First-principles data

We ran MACE-MPA-0 (machine-learned potential) on Ba2PbUO6 (space group Fm-3m) and found that its volume is 18.7 Å³ per atom.
We ran HSE06 on Li₂BaCrO₄ (space group No. 121) and found that its volume is 12.9 Å³ per atom.
We ran r2SCAN on RbAu2As (space group Cmcm) and found that its volume is 31.0 Å³ per atom.
We ran r2SCAN on FePSe (space group No. 14) and found that its volume is 14.4 Å³ per atom.
When Sb₄TeSe₃I₄ (space group No. 156) is calculated with rVV10, the volume is 34.7 Å³ per atom.
When CoIn₂ (space group No. 70) (-0.75% uniaxial strain along [001]) is calculated with MACE-MPA-0 (machine-learned potential), the volume is 18.4 Å³ per atom. Measurements on unstrained CoIn2 (Fddd) find a volume of 18.46 Å³/atom (diffraction).
We ran PBEsol on NbTe₄ (space group No. 124) (+1.5% biaxial strain in the (100) plane) and found that its volume is 29.3 Å³ per atom. In experiments on unstrained NbTe4 (P4/mcc), the volume is 28.88 Å³/atom (diffraction).
We ran HSE06 on Ta₈In (space group No. 139) and found that its volume is 18.5 Å³ per atom.
We ran rVV10 on C₂₂H₁₅F₂O₆P (space group No. 1) and found that its volume is 10.9 Å³ per atom.
When Cr₅Au₃ (space group No. 123) is calculated with PBEsol (remark: doubtful), the volume is 14.3 Å³ per atom.
When CuP₂CrSe₆ (space group No. 5) is calculated with rev-vdW-DF2, the volume is 22.1 Å³ per atom.
We ran PET-OMAD-S+D3(BJ) (machine-learned potential) on TiSnPt2S8 (space group C2/m) (+0.8% uniaxial strain along [001]) and found that its volume is 19.0 Å³ per atom.